tetragonal Ba3 Hf2 O9 Sn1 [P4/mmm, #123], Ba-site Sr (site 2 of 2), 1 out of 6
functional: DFT-PBEsol
calculated maximum gap around the Fermi energy: 2.740 eV
calculated E_LUMO − E_HOMO: 2.740 eV

orthorhombic Cd1 Sb1 [Pbca, #61]
functional: DFT-r2SCAN
remark: doubtful: it includes the strain energy of another functional's geometry
ΔE_f: -0.08 eV atom⁻¹
experiment: formation enthalpy -14.4 kJ/mol (298 K)

tetragonal Bi2 O2 Se1 [I4/mmm, #139], (100)-oriented surface, 7.7 Å thick film
functional: DFT-PBEsol
electron affinity χ: 3.48 eV

tetragonal Co2 Fe2 Ni1 Pt1 [P4/mmm, #123], (110)-oriented surface, 6.1 Å thick film
functional: DFT-PBE
remark: doubtful
electron spin polarization in an energy window around E_F: -66.27 %

hexagonal La5 Pb3 [P63/mcm, #193], La-site Sr (8-fold site), 1 out of 20
functional: DFT-PBEsol
remark: doubtful: it includes the strain energy of another functional's geometry
substitutional energy: -0.02 eV

monoclinic Ge2 S1 Se1 [P21/m, #11], sheet, number of layers: 3
functional: HSE06@PBE
calculated electronic band gap: 1.56 eV
experiment: bulk Ge2 S1 Se1 (alloy, Pnma): band gap 1.28 eV (optical absorption)

trigonal Mo1 S3 Te1 W1 [P3m1, #156]
functional: PBE+D3(BJ)
cell length a: 3.232 Å
unit-cell parameter c: 24.98 Å

rhombohedral Al1 La2 O6 Sc1 [R-3, #148], Sc-site Ti, 1 out of 4
functional: vdW-DF-C09
total spin magnetic moment of the cell: 1 μ_B
highest spin magnetic moment among all atomic sites: 0.691 μ_B

3R-MoS2 [R3m]
functional: DFT-HSE06
calculated smallest direct gap: 2.263 eV

orthorhombic Ge2 Si3 Sn1 [Imm2, #44], (100)-oriented surface, film thickness: 8.1 Å, termination: H
functional: DFT-HSE06
calculated electronic band gap: 1.57 eV

hexagonal B2 Co3 Y1 [P6/mmm, #191]
functional: DFT-PBE
calculated electronic band gap: 0.00 eV
experiment: band gap 0 eV (a metal, no gap)

orthorhombic Mn1 O3 Se1 [Pnma, #62], (100)-oriented surface, 12.0 Å thick film
functional: DFT-HSE06
remark: not the ground state
valence band maximum below the vacuum level: 6.95 eV

fluorite-type CoSi2 [Fm-3m, #225], (110)-oriented surface, 7.5 Å thick film
functional: DFT-PBEsol
workfunction: 5.03 eV
experiment: CoSi2 (Fm-3m): work function 4.62 eV (polycrystal)

hexagonal Mo1 N1 [P63/mmc, #194], N-site As, 1 out of 16
functional: DFT-PBEsol
substitutional energy: 4.30 eV

monoclinic As4 Ga1 In4 Sb1 [Cm, #8], neutral antisite Ga on the In sublattice (site 1 of 4), vs. pure elements, 30 atoms/cell
functional: DFT-PBE
remark: doubtful: it includes the strain energy of another functional's geometry
defect formation enthalpy ΔH_f: -0.31 eV

trigonal C1 Mo1 Nb1 Si1 [P3m1, #156], C-site B, 25% B substitution
functional: AM05
remark: doubtful: the average over energy may be far from the value at the Fermi level itself, and can even change the other way
density of states within about 0.4 eV of the Fermi energy: 0.617 states/eV per atom

orthorhombic Hf1 N3 Ti2 [Immm, #71], N-site C (site 1 of 2), 6.67% C substitution
functional: DFT (LDA)
density of states within about 0.4 eV of the Fermi energy: 0.400 states/eV per atom

hexagonal Al1 C2 V1 [P63mc, #186], neutral C vacancy (next to 3 Al and 1 V), 32-atom simulation cell
functional: DFT-PBEsol
remark: doubtful
total spin magnetic moment of the cell: 0.498 μ_B
highest spin magnetic moment among all atomic sites: 0.149 μ_B

orthorhombic H2 Ti1 Zr1 [Pmmm, #47], neutral interstitial C atom, vs. pure elements, 32 atoms/cell
functional: PET-OMAD-S (machine-learned potential)
defect formation enthalpy ΔH_f: -0.61 eV

orthorhombic Cl2 Ga1 [Pnna, #52], (001)-oriented surface, 4.7 Å thick film
functional: DFT-PBE
valence band maximum below the vacuum level: 6.85 eV

rock-salt ZrN [Fm-3m], neutral B interstitial, 32-atom cell
functional: DFT-PBEsol
maximum host-atom displacement: 1.484 Å

Hf2SSe3 [P-3m1], sheet, 2 layers
functional: r²SCAN+D3(BJ)
valence band maximum below the vacuum level: 6.01 eV

orthorhombic Ge1 Ni2 Si1 [Pmn21, #31], (100)-oriented surface, 10.2 Å thick film
functional: DFT-PBEsol
workfunction: 4.76 eV

hexagonal K6 Mn1 Se4 [P63mc, #186]
functional: DFT-PBE
highest spin magnetic moment among all atomic sites: 4.757 μ_B

trigonal Mo2 Se1 Te3 [P3m1, #156], Te-site Sb (site 3 of 3), 1 out of 12
functional: rev-vdW-DF2
cell length a: 3.467 Å
unit-cell parameter c: 13.72 Å
average bond length at the dopant site (3 nearest neighbors): 2.781 Å
volumetric strain based on volume per atom: -1.012 %

orthorhombic Ag1 K2 P1 [Cmcm, #63]
functional: DFT-PBE
max. Γ phonon freq. (computed cell): 281.2 cm^-1

YAuGe [Cmc21], Zr substituting for Y, 1 in 8
functional: PET-OMat-S (machine-learned potential)
substitutional energy: 1.25 eV

NiH [Fm-3m], (110) surface, 3.9 Å film
functional: DFT-PBEsol
surface energy γ: 2.11 J/m2

Ge-III
functional: DFT-r2SCAN
cell length a: 5.948 Å
unit-cell parameter c: 7.101 Å
volumetric mass density: 5.761 g/cm³
nearest-neighbor distance averaged over all atoms: 2.484 Å
average distance between Ge and its 4 nearest neighbours: 2.495 Å
experiment: a = 5.93, c = 6.98 Å (γ-Ge, tetragonal, decompressed from β-Ge), density 5880 kg/m³ (γ, tP12, metastable, decompressed from high pressure)

wurtzite CdSe [P63mc], (10-10) surface, 3.8 Å film
functional: PBE+D3(BJ)
electron affinity χ: 3.59 eV
experiment: CdSe (wurtzite, P63mc): electron affinity 4.95 eV (300 K)

monoclinic C1 N3 Nb3 Si1 Zr2 [Cm, #8], neutral Nb vacancy (5-fold site), vs. pure elements, 30 atoms/cell
functional: PET-OMat-S (machine-learned potential)
defect formation enthalpy ΔH_f: 1.33 eV

aktashite (Cu6Hg3As4S12), neutral As vacancy (site 2 of 2), 25-atom simulation cell
functional: DFT-r2SCAN
calculated maximum gap around the Fermi energy: 0.690 eV
calculated E_LUMO − E_HOMO: 0.000 eV